First-principles data

- Cu2Bi2TiO4SeS [Cmcm]: HSE theoretical band gap 0.91 eV
- trigonal Rh5Pd [P-3m1, trigonal]: PBEsol+DMFT theoretical band gap 0.00 eV
- trigonal Co2Cu3In5 [P3m1, trigonal]: GGA-PBEsol theoretical band gap 0.00 eV
- lonsdaleite Si: HSE theoretical band gap 1.01 eV; vs observed: band gap = 1.2 eV (4-layer polytype, optical transmission)
- tetragonal Ba2CdF6 [I4/mmm, tetragonal]: LDA (VWN) theoretical band gap 3.77 eV
- orthorhombic BaSrZr2O6 [Amm2, orthorhombic]: GGA-PBEsol theoretical band gap 3.24 eV
- tetragonal AgIn2PSe2 [I-4m2, tetragonal]: sX-LDA theoretical band gap 0.63 eV
- monoclinic GeSn2S4Se2 [C2/m, monoclinic], at the lattice parameters of HfSn2S4Se2: r²SCAN+D3(BJ) theoretical band gap 0.93 eV